Simulation summary

## LaNiO3 (space group I4/mcm)
r2SCAN+U results
formation energy: -2.48 eV per atom

## Sr2MgOsO6 (space group I4/m)
r²SCAN results
volume: 12.2 Å³ per atom

## Cs2AlH3 (space group P-3m1)
HSEsol results
computed band gap: 0.93 eV

## UB2N (space group R-3m)
the learned potential PET-OMATPES results
height above the crystal of the lowest other structure found, as a learned potential alone relaxes both: 6 meV per atom

## CsSnAs (space group P6_3mc)
r2SCAN with spin-orbit coupling results
spin splitting at the valence edge in r2SCAN: 81 meV
Rashba coefficient of the valence edge in r2SCAN: 0.81 eV Å
share of the valence edge's spins on one axis in r2SCAN: 50 %
overall share of the valence edge's spins on one axis in r2SCAN: 50 %
spin splitting at the conduction edge in r2SCAN: 33 meV

## KLuF4 (space group I41/a)
GGA-PBE results
formation energy: -3.58 eV per atom

## Sr4HfTi3O12 (space group Cmmm)
HSE06 results
volume: 12.4 Å³ per atom

## GdOs2 (space group P63/mmc)
GGA-PBE results
largest atomic moment: 6.97 μB
magnetisation: 1.44 T
size of the spin polarisation at Fermi level: 6 %
lead of parallel spins over the best other order: 4 meV per magnetic atom
expt.: saturation moment per atom = 2.24 μB

## Fe7TiO12 (space group C2/m)
r2SCAN+U results
volume: 10.8 Å³ per atom

## Y2FeGe6 (space group Amm2), double counting: fixed, kelvin: 600
PBEsol+DMFT at 600 K with a fixed double counting results
magnetic ions' share of the states at the poorer edge of the gap by DMFT, taken as 0 if there is no gap or a wide band sets it: 0.0 %

## GdScTiB6 (space group P6mm)
r²SCAN results
density: 5.68 g/cm³
cohesive energy: 6.37 eV/atom
states at Fermi level: 0.28 per eV per atom

## SrBeSiO4 (space group P6_3)
r²SCAN results
formation energy: -3.19 eV per atom

## Ac2CuFeO6 (space group R-3)
r²SCAN results
volume: 12.2 Å³ per atom

## La2OSe2 (space group P21/c)
HSE06 results
volume: 24.6 Å³ per atom

## Hg (space group P6_3/mmc)
GGA-PBE results
volume: 31.3 Å³ per atom
expt.: Hg (P21/c): volume = 45.13 Å³/atom (diffraction)

## HfFeAs (space group Pnma)
r²SCAN results
computed band gap: 0.00 eV

## La2Al3SiH2 (space group P1), element: H
r²SCAN results
mean binding energy of the H: 0.28 eV per atom
swelling with the H, against the emptied crystal: 0.2 %
energy above rivals with all the H removed: 5 meV per atom
size of the swelling with its H: 0.2 %
mean binding energy of H: 0.28 eV

## ThSbSe (space group P4/nmm)
r2SCAN+rVV10 results
volume: 26.6 Å³ per atom

## MnFe3Si2 (space group P-3m1)
GGA-PBE results
computed band gap: 0.00 eV

## Ba2Ni5As7 (space group P-4m2)
r²SCAN results
formation energy: -0.55 eV per atom

## FeO2 (space group I-42d)
HSE06 results
magnetic moment: 0.00 μB per atom

## HfZrSiO6 (space group C2/c)
GGA-PBE results
density: 5.99 g/cm³
energy above competing phases: 35 meV/atom
cohesive energy: 7.19 eV/atom

## Co2Ni3Zn5 (space group Cmmm), double counting: fixed, kelvin: 600
PBEsol+DMFT at 600 K with a fixed double counting results
magnetic ions' share of the states at the poorer edge of the gap by DMFT, taken as 0 if there is no gap or a wide band sets it: 0.0 %

## Ag3AsO4 (space group P-43n)
r²SCAN results
density: 6.64 g/cm³
energy above competing phases: 9 meV/atom
cohesive energy: 3.60 eV/atom
expt.: density = 6.66 g/cm³ (298 K)